DFT results

| formula | space group | method | result | expt. |
|---|---|---|---|---|
| FeCu4ZnAl2 | P4/mmm | r2SCAN meta-GGA | local magnetic moment on Fe 2.86 μB | - |
| Fe6NiPt12 | R-3, no. 148 | r2SCAN meta-GGA | local magnetic moment on Fe 3.38 μB; local magnetic moment on Ni 0.92 μB | - |
| Mg2Mn3O8 | R3m, no. 160 | r2SCAN+U | local magnetic moment on Mn 2.63 μB | - |
| tetragonal Heusler GaMnPt2 | - | r2SCAN meta-GGA | local magnetic moment on Pt 0.19 μB; local magnetic moment on Mn 3.99 μB; local magnetic moment on Ga -0.04 μB | - |
| CrO(AsO4) | P21/c | r2SCAN+U+rVV10 | local magnetic moment on Cr 0.88 μB | - |
| AsCeNTc | P4/nmm, no. 129 | r2SCAN meta-GGA | local magnetic moment on Ce -0.04 μB; local magnetic moment on Tc 0.79 μB; local magnetic moment on As -0.04 μB | - |
| Cu4Ni5Pt4 | I4/m, no. 87 | r2SCAN meta-GGA | local magnetic moment on Pt 0.22 μB | - |
| CoMnNiSi | F-43m, no. 216 | r2SCAN meta-GGA | local magnetic moment on Mn 3.55 μB; local magnetic moment on Co 1.53 μB; local magnetic moment on Ni 0.76 μB | - |
| Mn3Ni4Zn | R-3m, no. 166 | r2SCAN meta-GGA | local magnetic moment on Zn -0.05 μB | - |
| RbTlPuCl6 | P-31c | r2SCAN+rVV10 | local magnetic moment on Pu 3.86 μB | - |
| RhSb2Y | P4/nmm, no. 129 | r2SCAN meta-GGA | local magnetic moment on Rh 0.35 μB | - |
| ZrNiRu2B | P4/mmm | r2SCAN meta-GGA | local magnetic moment on Zr -0.08 μB; local magnetic moment on Ni 0.38 μB; local magnetic moment on Ru 0.31 μB | - |
| Ca4ZnGa2 | R-3m | r2SCAN meta-GGA | local magnetic moment on Zn -0.04 μB; local magnetic moment on Ga 0.13 μB | - |
| CuMg30O32Zn | Pmmm, no. 47 | r2SCAN+U | local magnetic moment on Cu 0.72 μB | - |
| BrEuH2O2 | P21/m, no. 11 | r2SCAN+rVV10 | local magnetic moment on Eu 6.02 μB; local magnetic moment on Br -0.05 μB | - |
| Ca2EuIrO6 | R-3, no. 148 | r2SCAN meta-GGA | local magnetic moment on Eu 6.07 μB; local magnetic moment on Ir -0.93 μB; local magnetic moment on O -0.15 μB | - |
| AlFe2 | Pnma, no. 62 | r2SCAN meta-GGA | local magnetic moment on Al -0.09 μB | - |
| FeNi3 | P-6m2, no. 187 | r2SCAN meta-GGA | local magnetic moment on Fe 2.87 μB | FeNi3 (Pm-3m): ordered moment 2.97 μB (for Fe, neutron diffraction) |
| KMnPu2Se4 | Cmcm, no. 63 | r2SCAN+rVV10 | local magnetic moment on Mn -4.08 μB; local magnetic moment on Pu 5.00 μB | - |
| LiMnNiGe | F-43m | r2SCAN meta-GGA | local magnetic moment on Mn 3.74 μB; local magnetic moment on Ni 0.28 μB; local magnetic moment on Ge -0.07 μB | - |
| Sr4ZnTi3O12 | Im-3m | r2SCAN meta-GGA | local magnetic moment on Zn 0.17 μB; local magnetic moment on Ti -0.03 μB | - |
| Li2CaNiF6 | R3 | r2SCAN+U | local magnetic moment on Ni 1.76 μB | - |
| F6NaPt | R-3, no. 148 | r2SCAN meta-GGA | local magnetic moment on Pt 0.39 μB; local magnetic moment on F 0.07 μB | - |
| Ca3LaMg2 | Pmc21, no. 26 | r2SCAN meta-GGA | local magnetic moment on La 0.12 μB | - |
| C8H16CuN8Ni | P-1, no. 2 | r2SCAN+rVV10 | local magnetic moment on Cu 0.64 μB | - |
| La6AuZn2 | Fmmm | r2SCAN meta-GGA | local magnetic moment on Zn -0.07 μB | - |
| Br4FPu2 | R-3m, no. 166 | r2SCAN+U | local magnetic moment on Pu 4.70 μB | - |
| As4Ca2Ni3Ru | P-4m2, no. 115 | r2SCAN meta-GGA | local magnetic moment on Ru 0.27 μB | - |
| Ni2RuTa | I4/mmm, no. 139 | r2SCAN meta-GGA | local magnetic moment on Ta -0.10 μB; local magnetic moment on Ni 0.49 μB; local magnetic moment on Ru 0.43 μB | - |
| CoFe3O16P4 | Pm, no. 6 | r2SCAN+U | local magnetic moment on Co -2.99 μB | - |
| HfMnSb2 | P-3m1, no. 164 | r2SCAN meta-GGA | local magnetic moment on Hf 0.11 μB; local magnetic moment on Mn 4.07 μB; local magnetic moment on Sb -0.05 μB | - |
| Ge6Ir7Mn4 | Im-3m, no. 229 | r2SCAN meta-GGA | local magnetic moment on Mn 4.19 μB; local magnetic moment on Ge -0.04 μB | ordered moment 4.11 μB (for Mn, 10 K, neutron powder diffraction) |